- MgPdAu6 (space group Fmmm, orthorhombic): EAM (force field) volume 17.0 Å^3/atom
- SbVO4 (space group Cmc2_1, orthorhombic): r2SCAN volume 12.8 Å^3/atom
- rock-salt AlP (space group Fm-3m): LAK volume 16.0 Å^3/atom
- Y3NpH8 (space group Pm-3m): r2SCAN (remark: not the ground state; doubtful: the cells may be in different spin or electronic states, so their differences needn't come from the stated change) volume 11.8 Å^3/atom
- TaTiRu4Rh2Al4 (space group I4mm, tetragonal): MACE-MPA-0 (machine-learned potential) volume 14.2 Å^3/atom
- Zr3C2O (space group C2/m, monoclinic): SevenNet-0 (machine-learned potential) volume 12.9 Å^3/atom
- SnBiSe3 (space group P2_1/m, monoclinic): PBEsol volume 28.2 Å^3/atom
- BaV2MoO8 (space group C2/m, monoclinic): SevenNet-0 (machine-learned potential) volume 17.0 Å^3/atom
- Hf3TiMo4N4 (space group I4mm, tetragonal): HSE06 volume 12.7 Å^3/atom
- RbSe3 (space group P-1): r2SCAN volume 33.6 Å^3/atom
- YZrCu2Ga2 (space group P-6m2, hexagonal): PBEsol volume 17.4 Å^3/atom
- CdZn5Se4Te2 (space group P31m, trigonal): r2SCAN volume 25.4 Å^3/atom
- MgRu2Sn2 (space group P4/mbm, tetragonal): MACE-MPA-0 (machine-learned potential) volume 18.0 Å^3/atom
- LuFeNO (space group P4/mmm, tetragonal): PET-OMat-S (machine-learned potential) volume 12.2 Å^3/atom
- post-perovskite magnesium metagermanate (space group Cmcm, orthorhombic): rigid-ion Morse (force field) volume 9.4 Å^3/atom [expt.: MgGeO3 (C2/c): volume 10.88 Å³/atom (293 K, diffraction)]
- CuZnGaSe3 (space group Cm, monoclinic): HSE06 volume 22.5 Å^3/atom
- ZrSnSe4 (space group Cmc2_1, orthorhombic): PET-MAD-S 1.6+D3(BJ) (machine-learned potential) volume 26.9 Å^3/atom
- Cu2HgSnSe2Te2 (space group Fmm2, orthorhombic): PBEsol volume 26.8 Å^3/atom
- AuHgS (space group C2/m, monoclinic): PET-OMAD-S+D3(BJ) (machine-learned potential) (remark: doubtful: it relaxed to a cell whose proportions differ from the given one's by over 8%) volume 21.6 Å^3/atom
- LaAl2Ge2 (space group P-3m1, trigonal): PET-MAD-S 1.6 (machine-learned potential) volume 22.4 Å^3/atom [expt.: volume 22.43 Å³/atom (diffraction)]
- Mn5FeCo4 (space group P4/mmm, tetragonal): r2SCAN (remark: doubtful) volume 11.6 Å^3/atom
- CuGa2PS2 (space group I-4m2, tetragonal): PET-OMAD-S (machine-learned potential) volume 18.9 Å^3/atom
- A15 triniobium germanide: r2SCAN volume 17.0 Å^3/atom [expt.: volume 17.25 Å³/atom (diffraction)]
- RbKSc2As2O (space group I4mm): r2SCAN volume 24.0 Å^3/atom